Nd2Fe12P7 (P-6): theory against experiment

Lattice constant c: calculated: PBE 3.686 Å | experiment: 3.705 Å (diffraction)
Lattice constant a: calculated: PBE 9.029 Å | experiment: 9.28 Å (diffraction)
Volume: calculated: PBE 12.39 Å³/atom; r²SCAN 13.19 Å³/atom | experiment: 13.16 Å³/atom (diffraction)